DFT results

## tetragonal LaC2 (space group I4/mmm), (110) surface, 11.2 Å film
DFT-r2SCAN results
work function: 2.27 eV

## B2 YZn (space group Pm-3m)
DFT-PBE results
lattice parameter a: 3.572 Å
density: 5.622 g/cm^3
mean nearest-neighbour distance: 3.093 Å
mean Zn–neighbor distance (8 nearest neighbors): 3.093 Å
measured: a = 3.577 Å

## L10 FePd (space group P4/mmm), (110) surface, 15.3 Å film
DFT-PBE results
surface energy: 1.78 J m⁻²

## Ca2N (space group R-3m)
DFT-r2SCAN results
electronic density of states near the Fermi level (within about 0.2 eV): 0.268 states/eV per atom
average electron speed at the Fermi level: 5.158 10⁵ m/s

## TiRuO4 (010) (space group Cmmm), 10.0 Å thick film
DFT-PBE results
electronic density of states near the Fermi level (within about 0.2 eV): 0.480 states/eV per atom
spin polarization near the Fermi level: -21.22 %
maximum atom-resolved spin moment: 0.846 Bohr magnetons

## alpha-TiO (space group C2/m), (010) surface, 4.1 Å film
DFT-r2SCAN results
electronic density of states near the Fermi level (within about 0.2 eV): 0.394 states/eV per atom

## GeSi2 (010) (space group Imm2), H-terminated 11.8 Å slab
PBE+rVV10L results
valence band maximum below the vacuum level: 4.59 eV

## TiCu, thin film exposing the (001) face, thickness ≈ 12 Å
DFT-PBE results
electronic density of states near the Fermi level (within about 0.2 eV): 1.162 states/eV per atom